Computed values

formula	symmetry	system	method	result	experimental value
YScAuAg	P4mm	-	r²SCAN	lattice constant a 3.491 Å; lattice constant c 7.043 Å; density 8.484 g/cm³; mean distance to the nearest neighbour 2.971 Å; shortest distance between two atoms 2.907 Å	-
Ti₂RuZn	P4/mmm	Ni_{Zn} center, sublattice concentration 1/8	r²SCAN	lattice constant a 3.085 Å; lattice constant c 6.179 Å; mean distance from the doped site to its 8 nearest neighbours 2.666 Å; change in volume per atom -0.793 %	-
ordered W₀.₄Mo₀.₆S₁.₂Se₀.₈	Cm	-	r2SCAN+D3(BJ)	lattice constant a 15.78 Å; lattice constant b 3.223 Å; lattice constant c 11.20 Å	-
Fe2CoGe	F-43m	-	r²SCAN	lattice constant a 5.688 Å; density 8.782 g/cm³; mean distance to the nearest neighbour 2.463 Å; shortest distance between two atoms 2.463 Å	a = 5.76 Å (polycrystal, 295 K, X-ray diffraction)